First-principles data

| crystal | symmetry | case | experimental value | theory | remark | result |
|---|---|---|---|---|---|---|
| Cd3ZnS2Se2 | P3m1 | - | - | DFT (r2SCAN) | - | unit-cell edge length a 4.147 angstrom; c-axis lattice parameter 13.76 angstrom |
| TaLa2NaO6 | R3 | point defect V(La)^0 (site 1 of 2), supercell size: 30 atoms | - | hybrid DFT (HSE06) | - | total spin magnetic moment of the cell 3 μB |
| GaB5N6 | P-62m | - | - | r2SCAN+rVV10 | - | G_VRH 84.53 GPa; Young's modulus (Voigt–Reuss–Hill average) 210.9 GPa; Poisson's ratio from the Hill-averaged bulk and shear moduli 0.247 |
| Ba4Mg5La | P4/mmm | - | - | DFT (PBEsol) | - | lowest zone-center optical phonon frequency (negative if imaginary) 35.27 1/cm |
| InNi6Sb | P-6m2 | point defect In(Ni)^0 (site 1 of 2), 24-site supercell, all Δμ = 0 relative to the elemental phases | - | r2SCAN+rVV10 | - | ΔEf 1.1 eV |
| (10-10) beta-niobium hemicarbide surface | P-31m | 6.2 Å thick layer | - | r2SCAN+SOC | doubtful: it includes the strain energy of another functional's geometry | surface energy 3.1 J/m² |
| (11-20) PtSrTeO6 surface | P312 | 7.9 Å thick layer | - | hybrid DFT (HSE06) | - | theoretical smallest valence-to-conduction band gap at the same k-point 2.068 eV |
| (10-10) Ga3MnCa3Ge2 surface | P-62m | 12.0 Å thick layer | - | DFT (PBEsol) | - | surface energy 1.0 J/m² |
| InBiZnS4 | Imma | point defect V(S)^0 (next to 1 Bi, 2 In and 1 Zn), 28-site supercell, all Δμ = 0 relative to the elemental phases | - | r2SCAN+D4 | doubtful: it includes the strain energy of another functional's geometry | ΔEf 2.2 eV |
| β-indium(II) selenide | - | point defect Sr(In), 1-in-16 replacement | - | CAM-B3LYP | - | total spin magnetic moment of the cell 1 μB; max. atomic spin moment ms 0.277 μB |
| famatinite Cu3SbS4 | - | point defect Bi(Sb), 1-in-4 replacement | - | BEEF-vdW | - | ΔE_sub 0.2 eV |
| CrInCs2I6 | Fm-3m | point defect V(Cs)^0, supercell size: 40 atoms | - | DFT (r2SCAN) | not the ground state | average outward relaxation of the first-neighbor shell around the defect 0.114 angstrom; maximum host-atom displacement 0.189 angstrom |
| Ga6Y2As3N5 | Amm2 | - | - | DFT (r2SCAN) | - | theoretical energy band gap 0.0 eV |
| Zn2BeSe2Te | P3m1 | - | - | HSE12s | - | theoretical energy band gap 2.5 eV |
| BaFeNiP2 | Imm2 | Cs substituting for Ba, 1 in 6 | - | PET-OMat-S (machine-learned potential) | - | ΔE_sub 1.7 eV |
| (11-20) Sn2Pd4ScMg surface | R-3m | 4.6 Å thick layer | - | hybrid DFT (HSE06) | - | theoretical energy band gap 0.0 eV |
| LuTeH | P-6m2 | (11-20) surface, 3.9 Å film | - | HSE06+BSE | doubtful | binding energy of the lowest Q = 0 exciton 0.702 eV |
| Ti5N2 | P-1 | point defect V(Ti)^0 (site 2 of 3), supercell size: 28 atoms | - | hybrid DFT (HSE06) | - | DOS near EF (about ±0.4 eV) 0.465 states/eV per atom |
| In4Mo2Sc | I4/mmm | - | - | HISS | - | bulk modulus B 130 GPa |
| HfLa4As5 | I4 | point defect Sn(As) (next to 2 Hf and 4 La), 1-in-15 replacement | - | PET-MAD-S 1.6 (machine-learned potential) | - | ΔE_sub 2.5 eV |
| In6Ti6PN2 | C2/m | - | - | DFT (PBEsol) | - | average volume per atom 17 Å3/atom |
| PdBaO3 | P6_3mc | - | - | DFT (r2SCAN) | - | G_VRH 26.66 GPa; Young's modulus (Voigt–Reuss–Hill average) 70.92 GPa; elastic stiffness constant C11 124.2 GPa; elastic stiffness constant C12 43.36 GPa; elastic stiffness constant C13 25.71 GPa; elastic stiffness constant C33 194.9 GPa |
| (001) Bi2In3La surface | C2/c | 9.2 Å thick layer | - | DFT (PBEsol) | - | DOS near EF (about ±0.2 eV) 0.455 states/eV per atom |
| Ti2Fe | I4/mmm | (110) surface, 10.4 Å film | - | DFT (r2SCAN) | - | work function 4.2 eV |
| Ba2CN2I2 | C2/m | - | - | DFT (r2SCAN) | doubtful | me* 0.89 m₀ |
| cadmium metastannate | P2_1/m | - | CdSnO3 (Pnma): optical gap = 3.0 eV (at an unstated temperature) | SG4 | - | theoretical smallest valence-to-conduction band gap at the same k-point 0.957 eV |
| ordered Sr0.5Ca0.5Mg3 | P4/mmm | - | - | DFT (PBEsol) | - | formation energy from the elements 0.0 eV per atom |
| open-framework elemental silicon (Si24) | - | point defect Ag(Si) (site 1 of 3), 2.78% Ag doping | - | TPSS | - | max. atomic spin moment ms 0.093 μB |
| Zn4PtHf5 | P4/mmm | - | - | DFT (PBEsol) | without LO-TO splitting | highest optical phonon frequency at Γ 173 1/cm |
| (001) Zn6Cu5 surface | Immm | 11.3 Å thick layer | - | DFT (r2SCAN) | - | work function 4.6 eV |
| BNbO4 | F-43m | - | - | DFT (PBEsol) | doubtful | direction-averaged hole mass mh (harmonic mean) 2.060 m₀ |
| (110) Ga5CoRh4 surface | P4/mmm | 6.3 Å thick layer | - | hybrid DFT (HSE06) | - | total magnetic moment per atom 0.1 μB per atom |